How well do first-principles methods describe NH4(HF)7F (P21/c)?

Volume: calculated: r2SCAN+rVV10 8.36 Å³/atom | expt.: 9.36 Å³/atom (diffraction)